MgCd$_2$Te$_3$ (11$\bar{2}$0) (space group P3m1), 9.3 Å thick; PBE+D3(BJ); theoretical energy gap: 1.74 eV
InGaAlAs$_3$ (11$\bar{2}$0) (space group P3m1), 6.2 Å thick; HSE06@PBE; theoretical energy gap: 0.90 eV
CdGeBr$_6$ (space group R3), two-dimensional structure, thickness of 2 layers; HSE06@PBE; theoretical energy gap: 2.50 eV
In$_2$SbCl (space group P$\bar{6}$m2), two-dimensional structure, thickness of 3 layers; LDA; theoretical energy gap: 0.00 eV
theta-Al$_2$O$_3$; rev-vdW-DF2; theoretical energy gap: 4.43 eV; vs observed: band gap 7.4 eV (θ)
Mo3SnTe8 (space group Pm), sheet, 2 layers; LDA; theoretical energy gap: 0.00 eV
In$_2$GaSe$_4$ (space group P3m1), two-dimensional structure, 1L; rVV10; theoretical energy gap: 0.00 eV
SnSb$_2$Te$_4$ (space group R$\bar{3}$m); rev-vdW-DF2 (remark: doubtful: the gap is so narrow that the bands may be crossed or inverted); theoretical energy gap: 0.08 eV
Ta$_2$S$_5$ (010) (space group Pmmn), 14.6 Å thick; GGA-PBEsol; theoretical energy gap: 0.00 eV
rocksalt SrS (space group Fm$\bar{3}$m); LDA; theoretical energy gap: 2.18 eV; vs observed: band gap 4.3 eV (rock salt, indirect)
ZrSnO$_4$ (space group I4$_1$/amd); PBE0@PBE; theoretical energy gap: 4.89 eV
B1 PbS; GW (G0W0@PBEsol); theoretical energy gap: 0.77 eV; vs observed: band gap 0.4 eV (bulk)
beta-Mn$_2$V$_2$O$_7$ (110) (space group C2/m), 15.3 Å thick; GGA-PBE; theoretical energy gap: 0.50 eV; vs observed: bulk Mn2V2O7 (beta, monoclinic thortveitite-like, C2/m): band gap 1.75 eV (powder, UV-vis diffuse reflectance)
AlPS$_4$ (100) (space group I$\bar{4}$), 11.1 Å thick; HSEsol; theoretical energy gap: 2.99 eV
YGaO$_3$ (001) (space group C2/m), 12.0 Å thick; HSE06@PBE; theoretical energy gap: 3.46 eV
B1 YN (001), 4.9 Å thick; WC; theoretical energy gap: 0.53 eV; vs observed: bulk YN (Fm-3m): band gap 1.5 eV
CuPt-ordered Ga$_2$AsSb (11$\bar{2}$0) (space group R3m), 4.2 Å thick; GGA-PBE; theoretical energy gap: 1.21 eV; vs observed: bulk GaAs0.5Sb0.5 (alloy, F-43m): band gap 0.81 eV
Ti2VFe3 (space group P-3m1); LDA; theoretical energy gap: 0.00 eV
LiF (001), 5.9 Å thick; LDA; theoretical energy gap: 7.15 eV; vs observed: bulk LiF (Fm-3m): band gap 13.6 eV (direct)
IrSbS (space group Pmn2$_1$); PBE0@PBE; theoretical energy gap: 1.79 eV
CdZn$_3$S$_4$, slab model of the (11$\bar{2}$0) surface, approximately 8 Å thick, indexed in the ordered unit cell, with Se on the outermost S sites; HSE06@PBE; theoretical energy gap: 3.24 eV
ZrHf$_2$O$_6$ (space group C222); GGA-PBE; theoretical energy gap: 4.54 eV
TaPO$_5$ (space group C2/c); r²SCANh; theoretical energy gap: 4.99 eV
4H-SiC (space group P6$_3$mc); HSE06@PBE; theoretical energy gap: 3.18 eV; vs observed: band gap 3.26 eV (4H, below 5 K)